Simulation summary

rVV10 gives Ti5NbO12 in No. 12 (-2.4% biaxial strain in the (001) plane) (remark: doubtful: the average over energy may be far from the value at the Fermi level itself, and can even change the other way) a DOS within ~0.4 eV of EF of 0.278 states/eV per atom.
WC gives Pb2ZrTiO6 in P4/mmm (remark: doubtful: it includes the strain energy of another functional's geometry) an enthalpy of formation of -2.4 eV/atom.
PBE predicts that Al2GaN3 in No. 156 (+1.5% shear strain between [11-20] and [1-100]) has a conduction-band effective mass of 0.24 mₑ.
PET-OMat-S+D3(BJ) (machine-learned potential) gives InY3N4 in No. 166 (-2.4% biaxial strain in the (0001) plane) a volume of 13 A^3/atom.
LDA+SOC predicts that SnHfS4 in No. 164 (at 0.5 GPa) has a conduction-band effective mass of 0.42 mₑ.
LDA gives ordered Sn0.5Ge0.5O in No. 8 a mh* (harmonic average over directions) of 1.075 mₑ.
WC gives Cu3CsS2 in No. 164 (-3% uniaxial strain along [1-100]) a mh* (harmonic average over directions) of 0.689 mₑ.
GFN1-xTB (tight binding) predicts that alpha-PbO2-type TiO2 (-1.5% biaxial strain in the (100) plane) has a volume of 9 A^3/atom. Experimentally, unstrained TiO2 (P42/mnm) has a volume of 10.39 Å³/atom (diffraction).
r2SCAN gives MgNi2Zn in Fm-3m (on the lattice of MgNi2Sn) a calculated electronic band gap of 0.0 eV.
r2SCAN predicts that NbWTi2O8 in Cm (+0.5% biaxial strain in the (001) plane) has a volume of 12 A^3/atom.
PBEsol predicts that 2H-ZnS (-2.4% biaxial strain in the (0001) plane, other dimensions held) has a static dielectric constant κ of 8. In experiments on unstrained ZnS (phase not stated), the static permittivity is 8.32.
PBE+U predicts that zinc blende ZnSe in No. 216 has a volume of 23 A^3/atom. Experimentally, ZnSe (F-43m) has a volume of 22.55 Å³/atom (diffraction).
GFN1-xTB (tight binding) predicts that Al6P2As3Sb in No. 8 (+0.8% uniaxial strain along [001]) has a strain-induced change in total energy of 0.524 meV atom⁻¹ and a σ_uniaxial (tensile > 0) of 0.945 GPa.
PBE predicts that GaSbO4 in No. 152 has a volume of 16 A^3/atom.
PBE gives GaAlO3 in Cm (-3% biaxial strain in the (010) plane, other dimensions held) a ⟨dNN⟩ of 1.811 Å, a minimum first-shell distance around O of 1.760 Å and a maximum first-shell bond length around oxygen of 2.075 Å.
SevenNet-0 (machine-learned potential) gives HfZrCrN3 in I4mm an enthalpy of formation of -1.3 eV/atom.
WC gives ZrGe2N4 in No. 160 (+3% uniaxial strain along [0001], other dimensions held) (remark: doubtful) a mh* (harmonic average over directions) of 0.288 mₑ.
PBE+D3 gives Zn2CaP2 in No. 164 a conduction-band effective mass of 0.33 mₑ.
PBE predicts that ZrNbCu2 in Amm2 has an enthalpy of formation of 0.0 eV/atom.
PBEsol predicts that ordered Hf0.75Zr0.25Mo2 in No. 160 (-0.8% biaxial strain in the (0001) plane) has a lattice parameter a of 5.265 Å, a cell parameter along the c axis of 26.21 Å, a D_calc of 11.04 g/cm³, a ⟨dNN⟩ of 2.788 Å, a minimum first-shell distance around Hf of 3.087 Å and a maximum first-shell bond length around hafnium of 3.281 Å.
PET-OMat-S (machine-learned potential) gives RbNb2O6 in Fd-3m a G_Hill of 55.90 GPa, a Hill-averaged Young's modulus of 138.5 GPa, an elastic modulus C11 of 150.0 GPa, an elastic modulus C12 of 57.76 GPa, an elastic modulus C44 of 63.57 GPa and a Poisson's ratio (Hill) of 0.239.
MACE-MPA-0 (machine-learned potential) predicts that diamond cubic Si in No. 227 (remark: without LO-TO splitting) has a maximum zone-center phonon frequency (no LO-TO splitting) of 424 1/cm. Experiment gives it a highest zone-centre phonon of 519.5 cm⁻¹ (diamond, Raman).
PBE predicts that TiZrBa2O6 in No. 123 (+2% biaxial strain in the (100) plane) (remark: doubtful) has a mh* (harmonic average over directions) of 1.283 mₑ.
revPBE predicts that PdPtSi2 in No. 31 (+2.4% uniaxial strain along [100]) has a volume of 16 A^3/atom.